MgS2Zn (space group Cm) / PBEsol / calculated bandgap energy 2.7 eV
Ge5Si3 (space group Pmm2) / HSE06@PBE / calculated bandgap energy 1.0 eV
MgS4Zn3 (space group Amm2) / PBE0@PBE / calculated bandgap energy 4.0 eV [experiment: Zn0.75Mg0.25S (alloy, P63mc): band gap 3.95 eV (film, 300 K, optical transmission)]
MoS3SeW (space group P3m1), -3% biaxial strain in the (0001) plane / PBE+D3(BJ) (remark: without LO-TO splitting) / highest Γ-point phonon frequency 453 cm⁻¹